We ran PBEsol+SOC on SnNiErLi (F-43m, no. 216) and found that its magnetic moment is 0.67 μ_B/atom.
We ran DFT-HSE06 on Cs2SiS3 (C2/m, no. 12) (uniaxially strained by +1% along [100]) and found that its calculated lowest direct bandgap is 4.095 eV, its E_strain is 0.202 meV/atom and its σ (uniaxial, tension positive) is 0.221 GPa.
We ran HSE06+D3(BJ) on BaLa2Nb2O9 (I4/mmm) and found that its threshold energy for strong absorption (10 per micrometer) is 4.316 eV, its R(589 nm) is 14.62 %, its refractive index n (λ = 589 nm) is 2.238, its extinction coefficient κ (λ = 589 nm) is 0.000, its refractive index n (λ = 193 nm) is 2.459 and its extinction coefficient κ (λ = 193 nm) is 1.145.
When Cd2Pt6Si (C2/m) is calculated with DFT-PBEsol, the Cd-site bond length averaged over the 17 nearest neighbours is 3.162 Å.
When Ni2AuTe6 (P-31m) is calculated with DFT-PBEsol, the c33 is 79.61 GPa, the c44 is 29.90 GPa, the ν_VRH is 0.299, the longitudinal sound velocity v_l (polycrystalline) is 3.554 km s⁻¹, the transverse sound velocity v_t of the polycrystalline aggregate is 1.903 km s⁻¹ and the θ_D from elastic constants is 221.9 K.
We ran HSE06+D3(BJ) on copper metasilicate (Pmma, no. 51) (ε_biax = -2.4% in the (001) plane) (remark: not the ground state) and found that its calculated energy gap is 3.72 eV. Experimentally, unstrained CuSiO3 (dehydrated dioptase, R-3) has a band gap of 3.52 eV (powder, 300 K, UV-VIS reflectance).
When GaMgAg2La4 (R-3m, no. 166) is calculated with DFT-PBEsol, the mean atomic volume is 27.1 Å3/atom.
We ran DFT-r2SCAN on Ga2ScY3Se6 (Cm, no. 8) and found that its shortest bond length from Ga to its first coordination sphere is 2.864 Å and its longest Ga–neighbour distance in the first coordination sphere is 3.384 Å.
When Zn2PbO3 (Immm, no. 71) is calculated with SevenNet-l3i5 (machine-learned potential), the mean atomic volume is 13.2 Å3/atom.
When Cr4W5 (I4/mmm, no. 139) is calculated with SevenNet-0 (machine-learned potential), the c44 is 34.43 GPa, the ν_VRH is 0.428, the longitudinal sound velocity v_l (polycrystalline) is 4.595 km s⁻¹, the transverse sound velocity v_t of the polycrystalline aggregate is 1.625 km s⁻¹ and the θ_D from elastic constants is 226.1 K.
When neptunium monophosphide (Fm-3m, no. 225) is calculated with PBEsol+SOC, the magnetic moment is 1.48 μ_B/atom.
When InAu2Y2 (P4/mbm, no. 127) is calculated with PET-OMAD-S (machine-learned potential), the mean atomic volume is 22.7 Å3/atom.
We ran DFT-r2SCAN on Co7Mn (Fm-3m, no. 225) (ε_biax = -0.5% in the (110) plane) and found that its magnetic moment is 1.91 μ_B/atom.
We ran r2SCAN+rVV10 on ordered RhI2.5Br0.5 (Cm, no. 8) and found that its crystallographic density D_x is 6.046 g cm⁻³, its mean nearest-neighbour distance is 2.613 Å, its cell parameter a is 6.765 Å, its lattice constant b is 11.56 Å, its cell length c is 6.806 Å and its conventional unit-cell parameter β is 108.2 °.
We ran r2SCAN+D3(BJ)-ATM on carbon tetrafluoride phase II (under an applied pressure of 8 GPa) and found that its mean atomic volume is 9.2 Å3/atom. Measurements on CF4 (C2/c) at ambient pressure find a volume of 13.32 Å³/atom (diffraction).
We ran DFT-r2SCAN on KB2SbO6 (R-3) and found that its mean atomic volume is 12.6 Å3/atom. In experiments on KB2SbO6 (Cc), the volume is 12.15 Å³/atom (293 K, diffraction).
When Cu2NiTi (P2_1/m, no. 11) (+1% (001) biaxial strain, out-of-plane dimension fixed) is calculated with SG4, the density of states N(E) averaged over approximately E_F ± 0.2 eV is 0.690 states/eV per atom.
We ran DFT-r2SCAN on triclinic CaGe2O5 (-2.25% (001) biaxial strain, out-of-plane dimension fixed) and found that its E_strain is 14.01 meV/atom and its average in-plane stress (σ_xx + σ_yy)/2 (tensile > 0) is -8.550 GPa.
We ran rev-vdW-DF2 on Ta2WSnS8 (Cm) (at 4 GPa) and found that its density of states N(E) averaged over approximately E_F ± 0.4 eV is 0.383 states/eV per atom.
We ran TPSS on Zn5SrP4 (P-3m1, no. 164) and found that its density of states N(E) averaged over approximately E_F ± 0.2 eV is 0.097 states/eV per atom.
We ran HSE12 on MnMgSe2 (P-4m2, no. 115) and found that its hole effective mass (harmonic mean over directions) is 0.417 m_e and its largest local spin magnetic moment μ_spin is 4.526 μ_B.
We ran rev-vdW-DF2 on Sb4S3Se2Te (P3m1, no. 156) (uniaxially strained by +0.75% along [1-100]) and found that its mean atomic volume is 27.3 Å3/atom.
When Au2As2SeS (Pc, no. 7) is calculated with DFT (LDA), the calculated energy gap is 0.24 eV.
We ran DFT-PBEsol on NaLiZnO2 (P3m1) (-3.6% uniaxial strain along [0001], other dimensions held) and found that its electron effective mass is 0.27 m_e.
When Ag2Mo (Immm, no. 71) is calculated with r2SCAN+D3(BJ), the ΔE_f is 0.66 eV/atom.
We ran HISS+SOC on fluorite-type Sn2Pt and found that its calculated energy gap is 0.00 eV.
We ran SG4 on In3VTi4 (I4/mmm, no. 139) (uniaxially strained by +3% along [100]) and found that its calculated energy gap is 0.00 eV.
We ran r2SCAN+D3(BJ) on NbSn2TiSe8 (P3m1, no. 156) (ε_biax = -1% in the (0001) plane) and found that its calculated energy gap is 0.00 eV.
We ran DFT-r2SCAN on CSi7 (P-4m2, no. 115) (uniaxially strained by -3% along [110]) and found that its density of states N(E) averaged over approximately E_F ± 0.2 eV is 0.030 states/eV per atom, its E_strain is 7.615 meV/atom and its σ (uniaxial, tension positive) is -4.553 GPa.
When ScLaLi6 (P4/mmm, no. 123) is calculated with PET-OMAD-S (machine-learned potential) (remark: doubtful: it relaxed to a cell whose proportions differ from the given one's by over 8%), the lowest Γ-point phonon frequency excluding acoustic modes (imaginary reported as negative) is -33.28 cm⁻¹.
We ran DFT-PBEsol on V9O17 (P-1) (+1.5% biaxial strain in the (001) plane) and found that its density of states N(E) averaged over approximately E_F ± 0.4 eV is 0.547 states/eV per atom, its near-E_F spin polarization is 74.20 % and its largest local spin magnetic moment μ_spin is 1.072 μ_B.
When ZrPb2O2Se2 (I4/mmm, no. 139) (uniaxially strained by +1% along [110]) is calculated with DFT-PBEsol, the hole effective mass (harmonic mean over directions) is 0.263 m_e, the E_strain is 1.285 meV/atom and the σ (uniaxial, tension positive) is 2.050 GPa.